compound & symmetry & case & method & remark & volume [A^3/atom] & experiment \\
\hline
B3 aluminum phosphide & - & - & r²SCAN+D4 & - & 20.3 & - \\
orthorhombic SnZnPAs & Pmm2 & -1% uniaxial strain along [010] & PBE & - & 24.6 & - \\
perovskite potassium nickel trifluoride & - & - & PBEsol & not the ground state & 12.8 & - \\
tetragonal PbLi2NAs & P4/mmm & -1% biaxial strain in the (001) plane & LDA & - & 15.1 & - \\
tetragonal Sr-Ca-Mn-Bi compound SrCaMn2Bi4 & P4mm & +2.4% uniaxial strain along [100] & PBEsol & not the ground state & 27.5 & - \\
beta-LiPb & Pm-3m & - & PBE & - & 22.7 & volume = 21.84 Å³/atom (diffraction) \\
orthorhombic Ni2GeSi & Pmc21 & -3% biaxial strain in the (001) plane & LDA & - & 11.9 & - \\
monoclinic indium gallium phosphide (In3GaP4) & Cm & - & r2SCAN & - & 24.3 & - \\